Calculated properties

## lanthanum copper oxytelluride (P4/nmm)
r2SCAN+rVV10 results
density: 7.15 g cm⁻³
decomposition energy (negative if stable): 5 meV/atom
E_coh: 5.53 eV/atom

## NaTi2VO6 (Cmcm)
r2SCAN+rVV10 results
B0: 83 GPa

## ReMn2B6 (Cmcm)
DFT-PBE results
V/N: 8 Å3/atom

## Gd4BiO4Br (C2/m)
r2SCAN+rVV10 results
V/N: 20 Å3/atom

## Ca(OH)2 (Pnma)
DFT-PBE results
formation energy from the elements: -1.9 eV/atom
experiment: Ca(OH)2 (P-3m1): formation enthalpy = -986.09 kJ/mol (single crystal, 298.15 K, solution calorimetry)

## CaEu3S4 (Pm-3m)
DFT-r2SCAN results
density: 5.22 g cm⁻³
decomposition energy (negative if stable): 14 meV/atom
E_coh: 5.00 eV/atom
DOS at the Fermi level: 0.24 per eV per atom

## MnFeCo4Ge2 (P4/mmm)
DFT-r2SCAN results
formation energy from the elements: -0.3 eV/atom

## potassium thioantimonate (I-43m)
DFT-HSE06 results
V/N: 30 Å3/atom
experiment: K3SbS4 (Cmc21): volume = 29.12 Å³/atom (diffraction)

## molybdenum(VI) oxide (P63/m)
r2SCAN+rVV10 results
formation energy from the elements: -2.0 eV/atom
experiment: MoO3 (Pnma): formation enthalpy = -737 kJ/mol, or -1.91 eV/atom

## spinel Lu2MgS4
r2SCAN+rVV10 results
magnetization M: 0.0 μ_B/atom

## Tl2Mn3Se4 (Ibam)
DFT-r2SCAN results
density: 6.10 g cm⁻³
decomposition energy (negative if stable): 50 meV/atom
E_coh: 3.41 eV/atom

## ZnFeO2 (C2/m)
r2SCAN+U results
density: 6.33 g cm⁻³